Simulation summary

Sb substituting for Ge (site 3 of 3) in Ca2TaPt3Ge4 (C222) (1 in 12) was studied in r2SCAN, where its density of electronic states g(E) within roughly 0.4 eV on either side of the Fermi level equals 0.392 states/eV per atom.
Within HSE06, orthorhombic YB(100) (Cmcm) (3.5 Å slab) (remark: doubtful) is found to have a density of electronic states g(E) within roughly 0.2 eV on either side of the Fermi level of 0.334 states/eV per atom.
Within HSE06, hexagonal Ni2Mo3O8 (P63mc) (remark: doubtful: a label or description may not fit the structure that was computed) is found to have a largest local spin magnetic moment μ_spin of 1.723 Bohr magnetons. As measured, Ni2Mo3O8 (P63mc) has an ordered moment of 1.1 μB (hexagonal, polar honeycomb M2Mo3O8 type, single crystal, for Ni, 2 K, single-crystal neutron diffraction).
Within PBEsol, a silicon dopant on a gallium site (SiGa) in tetragonal TaPt9Ga2 (P4/mmm) (1 of 8 replaced) is found to have a density of electronic states g(E) within roughly 0.4 eV on either side of the Fermi level of 0.393 states/eV per atom.
tetragonal Co2HfSi2 (I4/mmm) was studied in r2SCAN, where its a-axis length equals 3.699 Å and its cell parameter along the c axis equals 9.552 Å.
trigonal RhPt2Ga2 (P-3m1) was studied in r2SCAN+SOC, where its density of electronic states g(E) within roughly 0.4 eV on either side of the Fermi level equals 0.230 states/eV per atom.
Within PBEsol, orthorhombic Mn3B4 (Immm) is found to have a volume per atom of 7.7 Å3/atom. In experiments on it, the volume is 8.24 Å³/atom (diffraction).
Within LDA, orthorhombic Rh5Al (Cmmm) is found to have a density of electronic states g(E) within roughly 0.2 eV on either side of the Fermi level of 1.154 states/eV per atom.
Within HSEsol, a 2D slab of monoclinic ScInS3 (P21/m) (2 layers thick) is found to have an electron band mass of 0.64 m0.
Within PBEsol, rhombohedral Rh2Cu2Zn3 (R-3m) is found to have a formation energy per atom of -0.21 eV atom⁻¹.
A nickel dopant on a magnesium site (NiMg) (site 2 of 3) in wadsleyite (magnesium orthosilicate) (1 of 16 replaced) was studied in r2SCAN, where its total spin magnetic moment of the cell equals 2 Bohr magnetons and its largest local spin magnetic moment μ_spin equals 1.675 Bohr magnetons.
Within PBEsol, the (11-20) surface of YPt2Al (R-3m) (8.7 Å film) is found to have a density of electronic states g(E) within roughly 0.2 eV on either side of the Fermi level of 0.565 states/eV per atom.
tetragonal Cs2Ga3(101) (I4/mmm) (17.3 Å slab) was studied in HSE06, where its work function equals 1.54 eV.
Within PBEsol, the (100) surface of Ca4PbTe5 (I4/mmm) (4.5 Å film) is found to have a surface formation energy of 0.49 J m⁻².
Within r2SCAN, monoclinic Pd3AgZn(001) (C2/m) (21.1 Å slab) is found to have a work function of 4.40 eV.
tetragonal TiAl2 (I41/amd) was studied in r2SCAN, where its a-axis length equals 3.948 Å, its cell parameter along the c axis equals 24.16 Å, its mass density equals 3.592 g/cm3, its average nearest-neighbour interatomic distance equals 2.726 Å and its minimum interatomic distance equals 2.720 Å. Experiment gives it a = 3.971, c = 24.313 Å (r-TiAl2, HfGa2 type) and a density of 3.512 g/cm³ (X-ray density).